18H-silicon carbide / GGA-PBEsol / volume 10.4 Å³ per atom; vs expt.: SiC (R3m): volume = 10.36 Å³/atom (diffraction)
fluorite-type silica / MACE-MPA-0 (machine-learned potential) / formation energy -1.82 eV per atom; vs expt.: SiO2 (P3121): formation enthalpy = -910.9 kJ/mol (298 K, Kubaschewski thermochemical tables)
Co3AsO7 (R3m) / r²SCAN / magnetic moment 0.00 μB per atom
collapsed tetragonal Ca122, -0.8% equibiaxial strain in (110) / GGA-PBEsol / lattice constant a 3.929 Å / lattice constant c 10.11 Å / density 6.416 g/cm³ / mean distance to the nearest neighbour 2.439 Å / shortest distance from As to its first shell of neighbours 2.278 Å / longest distance from As to its first shell of neighbours 2.278 Å; vs expt.: unstrained CaFe2As2 (I4/mmm): a = 3.894, c = 11.746 Å (powder X-ray diffraction)
ZrTi3O8 (P2/m), +3% biaxial strain in the (100) plane, other dimensions held / rigid-ion Morse (force field) / energy relative to the unstrained cell 31.36 meV/atom / mean in-plane stress, positive in tension 14.14 GPa
rock salt lanthanum nitride, [110]–[001] shear strain: +1.5% / HSEsol / theoretical smallest direct gap 0.724 eV
rhombohedral double perovskite Ba2BiTaO6, [1-100] axis strained uniaxially by +2% / GGA-PBE (remark: doubtful: the cells may differ in a second way, such as a distortion that only some of them made, so their differences needn't come from the stated change) / lattice constant c 14.82 Å / density 7.790 g/cm³ / mean distance to the nearest neighbour 2.196 Å / shortest distance from Bi to its first shell of neighbours 2.369 Å / longest distance from Bi to its first shell of neighbours 2.389 Å / mean transverse strain -0.725 %
Cs3Bi2 (C2/c) / GGA-PBEsol / lattice constant a 9.912 Å / lattice constant b 10.35 Å / lattice constant c 10.01 Å / density 5.467 g/cm³ / mean distance to the nearest neighbour 3.500 Å / β of the conventional cell 104.8 °; vs expt.: a = 10.078, b = 10.321, c = 10.145 Å (on the paper's own axes)
γ-silver sulfide iodide / HSE06@PBE / theoretical smallest direct gap 1.868 eV; vs expt.: Ag3SI (α, Im-3m): optical gap = 1.47 eV (298 K, quenched, photoacoustic spectroscopy)
Cr3TaCN3 (P3m1), [0001] axis strained uniaxially by -1.6% / LDA / density of states within about 0.2 eV of the Fermi level 0.425 states/eV per atom
Sc6NiTe2 (P-62m), [11-20] axis strained uniaxially by -2.4% / GGA-PBEsol / theoretical band gap 0.00 eV; vs expt.: unstrained Sc6NiTe2 (P-62m): band gap = 0 eV (a metal, no gap)
trigonal selenium, [1-100]–[0001] shear strain: +2.25% / PBE+D3(BJ) / hole mass (harmonic mean over directions) 0.208 m_e / energy relative to the unstrained cell 1.449 meV/atom / shear stress 0.840 GPa; vs expt.: unstrained Se (trigonal, P3121): hole mass = 1.4 m_e (density-of-states)
Bi2InGaO6 (P-6m2) / GGA-PBEsol / theoretical smallest direct gap 1.899 eV
aluminum monosulfide, sheet / HSE06@PBE / ionization energy 6.62 eV
SiGe (P3m1), -0.8% equibiaxial strain in (0001) / GFN1-xTB (tight binding) / energy relative to the unstrained cell 1.568 meV/atom / mean in-plane stress, positive in tension -1.366 GPa
TaNi (Pm-3m), lattice parameters set to TaRu values / r²SCAN (remark: doubtful) / bulk modulus 145 GPa
SnSe, sheet, -1% biaxial strain in its plane / GGA-PBEsol / mean distance to the nearest neighbour 2.690 Å / height between the outermost atoms 2.733 Å / shortest distance from Sn to its first shell of neighbours 2.690 Å / longest distance from Sn to its first shell of neighbours 2.969 Å
VReS4, sheet, biaxial strain ε_∥ = -2% / LDA (VWN) (remark: doubtful) / hole mass (harmonic mean over directions) 1.573 m_e
cubic perovskite yttrium orthoaluminate (Pm-3m) / revTPSS / electron effective mass 0.45 electron masses
rhombohedral bismuth (R-3m) / LDA / volume 33.4 Å³ per atom; vs expt.: volume = 34.99 Å³/atom (4 K, diffraction)
Pb2AlTaO6 (P4/mmm) / MACE-MPA-0 (machine-learned potential) (remark: without LO-TO splitting) / highest zone-center phonon 676 cm⁻¹
Al6PAs5 (P3m1) / LDA / lowest optical phonon at the zone centre (negative if imaginary) 46.43 cm⁻¹
Y2HfTiO7 (Cm), +1% equibiaxial strain in (100) / GGA-PBEsol (remark: doubtful: the k-points may have missed a band edge, or a crossing of bands) / electron effective mass 4.23 electron masses
Cu3PSb (Pmm2) / GGA-PBE / volume 17.6 Å³ per atom